Ba2H6Ru (Fm-3m)
functional: r²SCAN
unit-cell parameter a: 8.032 angstrom

ScZn2 (P63/mmc)
functional: r²SCAN
unit-cell parameter a: 5.218 angstrom
cell parameter along the c axis: 8.408 angstrom
volumetric mass density: 5.886 g/cm^3
mean nearest-neighbour (NN) spacing: 2.708 angstrom
average distance between Sc and its 16 nearest neighbours: 3.076 angstrom
expt.: a = 5.251, c = 8.477 Å (single crystal, single-crystal diffraction)